How well do first-principles methods describe Ag3O (P-31m)?

Volume: calculated: r²SCAN+rVV10 14.97 Å³/atom; CHGNet 0.3.0 (machine-learned potential) 15.88 Å³/atom; BEEF-vdW 16.38 Å³/atom; r²SCAN-L 15.56 Å³/atom; AM05 14.78 Å³/atom; MACE-MPA-0 (machine-learned potential) 15.76 Å³/atom; HSE06 15.55 Å³/atom; r2SCAN 15.24 Å³/atom; r²SCAN+SOC 15.23 Å³/atom; optB86b-vdW 15.22 Å³/atom; HSE12 15.52 Å³/atom; PBEsol 14.77 Å³/atom; PBE 15.77 Å³/atom; optB88-vdW 15.75 Å³/atom | measured: 15.16 Å³/atom (diffraction)
Lattice constant c: calculated: r2SCAN 4.969 Å | measured: 4.951 Å; 4.95 Å
Lattice constant a: calculated: r2SCAN 5.323 Å | measured: 5.32 Å; 5.318 Å